Simulation summary

LuMn₂Si₂ in I4/mmm, No. 139 by GGA-PBEsol => density of states within about 0.2 eV of the Fermi level 0.514 states/eV per atom, spin polarisation near the Fermi level 0.40 %, largest spin moment on one atom 1.750 μB
Pt4CoAl3 in P3m1 by GGA-PBE => density of states within about 0.2 eV of the Fermi level 0.619 states/eV per atom, spin polarisation near the Fermi level -25.42 %, largest spin moment on one atom 1.191 μB
HfZrN₂ in P3̄m1, No. 164, +1.5% strain along [112̄0], no Poisson relaxation by LDA => density of states within about 0.2 eV of the Fermi level 0.272 states/eV per atom, energy relative to the unstrained cell 4.084 meV/atom, uniaxial stress, positive in tension 7.938 GPa
ScNbCS in R3m by GGA-PBEsol => density of states within about 0.2 eV of the Fermi level 0.307 states/eV per atom, mean Fermi velocity 3.240 10⁵ m/s
PtPdSi₂ in Pmn2₁, No. 31, +3% axial strain in the [010] direction by LAK => density of states within about 0.2 eV of the Fermi level 0.233 states/eV per atom
body-centered cubic Ni by rSCAN => density of states within about 0.2 eV of the Fermi level 1.171 states/eV per atom, mean Fermi velocity 3.731 10⁵ m/s, spin polarisation near the Fermi level -73.55 %, largest spin moment on one atom 0.728 μB [expt.: Ni (Fm-3m): ordered moment 0.6 μB (for Ni, reduced to saturation at 0 K)]
CuIn₄AuSn₄ in C2, No. 5, (001)-plane biaxial strain: +0.75% by PBE+D3 (remark: doubtful: the k-mesh, or the interpolation on it, may be too coarse) => density of states within about 0.2 eV of the Fermi level 0.377 states/eV per atom
TaMo in Cmmm, +2.25% biaxial strain in the (100) plane by GGA-PBE => density of states within about 0.2 eV of the Fermi level 0.759 states/eV per atom, mean Fermi velocity 6.271 10⁵ m/s, energy relative to the unstrained cell 19.48 meV/atom, mean in-plane stress, positive in tension 7.768 GPa
WReTe₄, 2D slab by LDA => density of states within about 0.2 eV of the Fermi level 0.347 states/eV per atom
WCoGe₂Si₂ in P4/mmm, No. 123, with the lattice vectors of WMoGe₂Si₂ by LDA => density of states within about 0.2 eV of the Fermi level 0.411 states/eV per atom
Cu₃Al₅ in Pm, No. 6, -1% axial strain in the [100] direction by GGA-PBEsol => density of states within about 0.2 eV of the Fermi level 0.299 states/eV per atom
Hf₄PtZn in C2/m, No. 12 by LDA => density of states within about 0.2 eV of the Fermi level 0.620 states/eV per atom
L12 CuPt3 in Pm-3m, +1.2% shear strain between [110] and [001] by GGA-PBEsol => density of states within about 0.2 eV of the Fermi level 0.804 states/eV per atom, energy relative to the unstrained cell 0.804 meV/atom, shear stress 1.491 GPa
Ni₂AlAs in Pmn2₁, No. 31, (001)-plane biaxial strain: +1.6% by r²SCAN => density of states within about 0.2 eV of the Fermi level 0.298 states/eV per atom
TiBiFe2O6 in R3, +1% biaxial strain in the (0001) plane by GGA-PBEsol => density of states within about 0.2 eV of the Fermi level 0.777 states/eV per atom, largest spin moment on one atom 3.546 μB, energy relative to the unstrained cell 1.656 meV/atom, mean in-plane stress, positive in tension 2.514 GPa
W₂AuAl₅ in P4/mmm, No. 123, (001)-plane biaxial strain: +0.5% by GGA-PBEsol (remark: doubtful) => density of states within about 0.2 eV of the Fermi level 0.210 states/eV per atom